Calculated properties

body-centered tetragonal In by PET-MAD-S 1.6 (machine-learned potential) -> atomic volume 26.0 A^3/atom [experiment: volume = 25.49 Å³/atom (diffraction)]
wurtzite CdS, uniaxial strain ∥ [0001]: +1.2% by PET-OMAD-S (machine-learned potential) -> strain-induced change in total energy 0.745 meV atom⁻¹, σ_uniaxial (tensile > 0) 0.805 GPa
ReMoO₆ (P4/mmm), 7.5 GPa by PBE -> density of states within about 0.2 eV of the Fermi energy 0.156 states/eV per atom
ordered Sn₀.₅Ge₀.₅C (Cm), under biaxial strain of -0.5% in the (001) plane by PBEsol -> atomic volume 13.7 A^3/atom
GaScO₃ (R3c) by PBEsol (remark: doubtful) -> harmonic mean of the directional hole effective masses 1.915 m₀
Al₂Se₂Te, 2D sheet by PBE (remark: doubtful) -> WF 4.87 eV
chalcopyrite BeSiN2 (I-42d), +1.2% uniaxial strain along [001] by PBE0@PBE -> calculated E_g^dir 5.579 eV
ordered ZnSe₀.₅Te₀.₅ (Cm) by PBE -> calculated density 5.318 g cm⁻³, mean distance to the closest neighbouring atom 2.537 Å
NbSiC₂ (P3m1) by PET-MAD-S 1.6 (machine-learned potential) (remark: without LO-TO splitting) -> ω_max(Γ) 829 cm-1
Nb₂Mo₂Ge₃Si₅ (Amm2) by MACE-MPA-0 (machine-learned potential) -> bulk modulus B 186 GPa
hexagonal InN by PBE+D3(BJ) -> bulk modulus B 124 GPa [experiment: bulk modulus = 140 GPa (wurtzite, 300 K, adiabatic, derived from measured elastic constants)]
ZnAl₆SiN₈ (Pm) by PBE -> atomic volume 10.6 A^3/atom
ordered Si₀.₅Ge₀.₅ (Pmma), under biaxial strain of -2% in the (100) plane by Tersoff (force field) -> atomic volume 20.7 A^3/atom
PtPdGeSi (P21/m), -0.5% biaxial strain in the (100) plane by TPSS -> atomic volume 15.6 A^3/atom
SnCdO2 (Cm) by LDA (remark: doubtful) -> density of states within about 0.2 eV of the Fermi energy 0.015 states/eV per atom
ordered Ta₀.₅Nb₀.₅C (R3̄m), under biaxial strain of +3% in the (0001) plane by r²SCAN+D3(BJ) -> atomic volume 11.5 A^3/atom
CsRbGe2I6 (Pm) by PBEsol -> electron band mass 0.52 m₀
Na₂LiClBr₂ (P3m1) by PBEsol -> atomic volume 22.6 A^3/atom
ordered Hf₀.₅Ti₀.₅O₂ (C2/m), under biaxial strain of +0.8% in the (001) plane by PET-OMAD-S (machine-learned potential) -> strain-induced change in total energy 1.406 meV atom⁻¹, average in-plane stress (σ_xx + σ_yy)/2 (tensile > 0) 2.268 GPa
LaNi₂P₂ (I4/mmm), sheared by +2.4% between the [110] and [001] axes by PBE -> density of states within about 0.2 eV of the Fermi energy 0.390 states/eV per atom, strain-induced change in total energy 2.762 meV atom⁻¹, shear stress component 2.371 GPa
wurtzite InSb by r²SCAN+D3(BJ) -> calculated band gap 0.16 eV [experiment: InSb (zincblende, F-43m): band gap = 0.18 eV (298 K)]
rock-salt SrS by GLLB-SC -> calculated band gap 5.04 eV [experiment: band gap = 4.3 eV (rock salt, indirect)]
cuprite Cu₂O, uniaxial strain ∥ [001]: -0.75% by LDA+U -> calculated E_g^dir 0.796 eV [experiment: unstrained Cu2O (cuprite, Pn-3m): band gap = 2.17 eV]
InAlS3 (Cm), -1% uniaxial strain along [010] by revPBE+D3(BJ) -> electron band mass 0.36 m₀